Formula; Space group; Case; Method; Remark; Average volume per atom [Å³/atom]; experiment
CuInSe2; P-4m2; -; MS2; -; 24.3; CuInSe2 (I-42d): volume = 24.29 Å³/atom (diffraction)
intermetallic Ta3Ti3WIr5; Cmmm; superlattice period 2 + 2; DFT-HSE06; -; 15.4; -
intermetallic Hf2Au2InGa; R3m; superlattice period 1 + 1; DFT-PBEsol; -; 20.7; -
intermetallic Hf2AuAl; I4/mmm; -; SOGGA; -; 18.1; -
Sr2InSi (strontium indium silicide); Amm2; -; r2SCAN-L; -; 31.9; -
AgIn3As2Se2; P-4m2; -; DFT-PBEsol; -; 27.8; -
intermetallic Fe2CoPdNi4; P4/mmm; superlattice period 1 + 1; DFT-r2SCAN; -; 11.5; -
intermetallic CaCu2Sn2; C2/m; -; r2SCAN+D3(BJ); -; 20.7; -
Cu4TiGeSe3S3; Cm; superlattice period 2 + 2; DFT-PBEsol; -; 19.5; -
Sb3Te2; R-3m; -; DFT-PBEsol; -; 30.3; -
NbMoB4 (niobium molybdenum boride); P6/mmm; superlattice period 2 + 2; DFT-PBEsol; -; 8.8; -
MgRu2CoC (magnesium ruthenium cobalt carbide); P4/mmm; -; DFT-PBEsol; -; 12.0; -
3R-silver aluminate; -; -; MACE-MPA-0 (machine-learned potential); -; 11.5; AgAlO2 (P63/mmc): volume = 11.09 Å³/atom (diffraction)
MnCdSe2 (manganese cadmium selenide); P-6m2; superlattice period 4 + 4; DFT-PBEsol; not the ground state; 20.2; -
Ca4CdPb2; R-3m; -; WC; -; 31.2; -
SrZrAs2 (strontium zirconium arsenide); P6_3/mmc; -; SevenNet-0 (machine-learned potential); -; 25.3; -
MgCdTe2; C2/m; -; DFT-PBEsol; -; 26.5; -
Cu2GeSTe2; Imm2; -; DFT-PBEsol; -; 23.2; -
stannite copper cadmium germanium sulfide; -; -; DFT-HSE06; -; 20.1; Cu2CdGeS4 (Pmn21): volume = 19.85 Å³/atom (diffraction)
Nb4FeCu; P4/nbm; 1 + 1 superlattice; DFT-PBEsol; -; 15.4; -
FeRuN4 (iron ruthenium nitride); P2/m; superlattice period 1 + 1; DFT-PBEsol; -; 8.1; -
FePtNi2; I-4m2; -; SevenNet-0 (machine-learned potential); -; 12.5; -
intermetallic Sc3Ru2Co; Cmmm; -; DFT-r2SCAN; -; 15.9; -
intermetallic Ca2AgMg; P2_1/m; -; DFT-HSE06; -; 30.0; -